theta-tantalum mononitride (P-6m2); r²SCAN; unit cell dimension a 2.936 Å; c-axis lattice parameter 2.884 Å; vs experiment: a = 2.934, c = 2.883 Å (powder XRD refinement)
hexagonal Ti4InN2S (P-6m2), substitutional Cd impurity at the In site (Cd_{In}), 1/4 substitution; r²SCAN; unit cell dimension a 3.128 Å; c-axis lattice parameter 12.50 Å; average distance from the dopant site to its 12 nearest neighbors 3.064 Å; change in cell volume per atom -0.107 %
monoclinic Sn6Ge3Si5 (Cm), substitutional Ga impurity at the Sn site (Ga_{Sn}) (site 3 of 6), 1/18 substitution; r²SCAN; unit cell dimension a 7.272 Å; lattice parameter b 4.197 Å; c-axis lattice parameter 24.38 Å; average distance from the dopant site to its 4 nearest neighbors 2.594 Å; change in cell volume per atom -1.264 %
FrAg2CuSe2 (C2/m), Ca substituting for Ag, 1 in 8; r²SCAN; unit cell dimension a 9.510 Å; lattice parameter b 6.097 Å; c-axis lattice parameter 7.172 Å; average distance from the dopant site to its 6 nearest neighbors 2.996 Å; change in cell volume per atom 2.909 %
monoclinic In4Ga2P5As (Cm); r²SCAN; unit cell dimension a 13.53 Å; lattice parameter b 4.082 Å; c-axis lattice parameter 11.63 Å
Y4As3Sb (Cmmm); r²SCAN; unit cell dimension a 8.391 Å; lattice parameter b 11.85 Å; c-axis lattice parameter 4.178 Å
monoclinic Mn2PdN (C2/m), substitutional C impurity at the N site (C_{N}), 1/8 substitution; GGA-PBEsol; unit cell dimension a 4.848 Å; lattice parameter b 2.803 Å; c-axis lattice parameter 6.673 Å; average distance from the dopant site to its 6 nearest neighbors 1.955 Å; change in cell volume per atom -0.074 %
laurionite-type BaHOCl; r²SCAN (remark: doubtful: this method may have relaxed the cell to another structure than the given one); unit cell dimension a 7.386 Å; lattice parameter b 4.743 Å; c-axis lattice parameter 8.251 Å; crystal density 4.361 g/cm^3; mean nearest-neighbour distance 1.727 Å; vs experiment: a = 7.381, b = 4.476 Å (295 K, neutron powder diffraction, on the paper's own axes)
trigonal ordered ZnS0.5Se0.25Te0.25 (P3m1), substitutional I impurity at the Te site (I_{Te}) (site 1 of 2), 1/8 substitution; r²SCAN; unit cell dimension a 4.001 Å; c-axis lattice parameter 26.25 Å; average distance from the dopant site to its 4 nearest neighbors 2.810 Å; change in cell volume per atom 0.950 %
TiNbCo4Al2 (P-4m2), Ta substituting for Nb, 1 in 4; r²SCAN; unit cell dimension a 3.540 Å; c-axis lattice parameter 8.032 Å; average distance from the dopant site to its 12 nearest neighbors 2.626 Å; change in cell volume per atom -0.038 %
triclinic ordered Sn0.1Ge0.1Si0.8 (P1); r²SCAN; unit cell dimension a 3.934 Å; lattice parameter b 5.573 Å; c-axis lattice parameter 10.42 Å
orthorhombic Ti2TaMoAl8 (Pmm2); GGA-PBEsol; unit cell dimension a 3.895 Å; lattice parameter b 3.926 Å; c-axis lattice parameter 12.11 Å
tetragonal AgAlGeO4 (I-4), substitutional Pb impurity at the Al site (Pb_{Al}), 1/5 substitution; r²SCAN; unit cell dimension a 5.125 Å; c-axis lattice parameter 7.936 Å; average distance from the dopant site to its 4 nearest neighbors 2.195 Å; change in cell volume per atom 4.072 %
tetragonal ordered MgSe0.5Te0.5 (I-42d); HSE; unit cell dimension a 6.213 Å; c-axis lattice parameter 12.37 Å; crystal density 3.550 g/cm^3; mean nearest-neighbour distance 2.641 Å; closest atom–atom distance 2.593 Å
MgYAu2Zn2 (P-3m1); r²SCAN; unit cell dimension a 4.457 Å; c-axis lattice parameter 6.597 Å; crystal density 9.332 g/cm^3; mean nearest-neighbour distance 2.727 Å; closest atom–atom distance 2.576 Å
monoclinic In3P2As (Pm), substitutional Sb impurity at the P site (Sb_{P}) (site 3 of 4), 12.5% Sb doping; r²SCAN; unit cell dimension a 7.382 Å; lattice parameter b 4.263 Å; c-axis lattice parameter 10.44 Å; average distance from the dopant site to its 4 nearest neighbors 2.748 Å; change in cell volume per atom 2.800 %
orthorhombic ordered Ga0.75Al0.25P0.75As0.25 (Pmm2), substitutional In impurity at the Ga site (In_{Ga}) (site 3 of 3), 1/12 substitution; r²SCAN; unit cell dimension a 3.917 Å; lattice parameter b 3.915 Å; c-axis lattice parameter 11.07 Å; average distance from the dopant site to its 4 nearest neighbors 2.543 Å; change in cell volume per atom 1.504 %
CdHgZn6Se8 (P-42m), Sb substituting for Zn (site 1 of 3), 8.33% Sb; r²SCAN; unit cell dimension a 5.814 Å; c-axis lattice parameter 11.86 Å; average distance from the dopant site to its 4 nearest neighbors 2.824 Å; change in cell volume per atom 3.438 %
cubic TiTaWAl (F-43m); r²SCAN; unit cell dimension a 6.396 Å; crystal density 11.16 g/cm^3; mean nearest-neighbour distance 2.769 Å; closest atom–atom distance 2.769 Å
tetragonal HfZr2C3 (I4/mmm), substitutional O impurity at the C site (O_{C}) (next to 4 Hf and 2 Zr), 1/15 substitution; r²SCAN; unit cell dimension a 3.312 Å; c-axis lattice parameter 14.05 Å; average distance from the dopant site to its 6 nearest neighbors 2.395 Å; change in cell volume per atom -0.289 %
NbRuCoAg (Pmmm), Fe substituting for Co, 1 in 8; r²SCAN; unit cell dimension a 3.628 Å; lattice parameter b 3.880 Å; c-axis lattice parameter 4.155 Å; average distance from the dopant site to its 12 nearest neighbors 2.759 Å; change in cell volume per atom 0.351 %
cubic Mg3Co4Si4 (I-43m), substitutional Cd impurity at the Mg site (Cd_{Mg}), 1/12 substitution; r²SCAN; unit cell dimension a 6.848 Å; average distance from the dopant site to its 8 nearest neighbors 2.805 Å; change in cell volume per atom 0.277 %
Ca4Zn3Sn (R-3m), Au substituting for Zn (8-fold site), 1 in 12; r²SCAN; unit cell dimension a 5.218 Å; c-axis lattice parameter 25.79 Å; average distance from the dopant site to its 8 nearest neighbors 3.151 Å; change in cell volume per atom -0.443 %
L12 CrNi3 (Pm-3m); r²SCAN; unit cell dimension a 3.531 Å; crystal density 8.605 g/cm^3; mean nearest-neighbour distance 2.497 Å; mean bond length at the Ni site for 12-fold coordination 2.497 Å
rhombohedral Sr4HgPb2 (R-3m), substitutional Sc impurity at the Sr site (Sc_{Sr}) (7-fold site), 1/16 substitution; r²SCAN; unit cell dimension a 5.658 Å; c-axis lattice parameter 27.86 Å; average distance from the dopant site to its 7 nearest neighbors 3.265 Å; change in cell volume per atom -2.501 %
monoclinic ZrSnS2Se2 (C2/m); HSE06+D3; unit cell dimension a 13.92 Å; lattice parameter b 3.714 Å; c-axis lattice parameter 6.553 Å; crystal density 4.731 g/cm^3; mean nearest-neighbour distance 2.603 Å; angle between the a and c axes of the conventional cell 116.5 deg
tetragonal ordered WGe0.2Si1.8 (I4mm); r²SCAN; unit cell dimension a 3.223 Å; c-axis lattice parameter 39.21 Å
SrScSn, (100) film, about 7 Å thick (on the ordered crystal's own axes); GGA-PBEsol; unit cell dimension a 4.772 Å; lattice parameter b 8.030 Å; mean nearest-neighbour distance 3.066 Å; out-of-plane distance between the outermost atoms 4.702 Å
tetragonal dicobalt boride (I4/mcm), substitutional Sc impurity at the Co site (Sc_{Co}), 1/16 substitution; r²SCAN; unit cell dimension a 5.010 Å; c-axis lattice parameter 4.266 Å; average distance from the dopant site to its 15 nearest neighbors 2.545 Å; change in cell volume per atom 3.729 %
trigonal Sc19SbGe12 (P312); r²SCAN; unit cell dimension a 7.996 Å; c-axis lattice parameter 11.70 Å
orthorhombic AtCl3 (Cmc21), substitutional Br impurity at the Cl site (Br_{Cl}) (site 3 of 3), 1/24 substitution; r2SCAN+D3(BJ); unit cell dimension a 6.641 Å; lattice parameter b 9.905 Å; c-axis lattice parameter 7.660 Å; average nearest-neighbor distance at the doped site 2.616 Å; change in cell volume per atom 0.400 %
rhombohedral La3Mn2Sb3O14 (R-3m), substitutional Fe impurity at the Mn site (Fe_{Mn}) (8-fold site), 1/4 substitution; r²SCAN; unit cell dimension a 7.564 Å; c-axis lattice parameter 17.74 Å; average distance from the dopant site to its 2 nearest neighbors 1.951 Å; change in cell volume per atom -0.211 %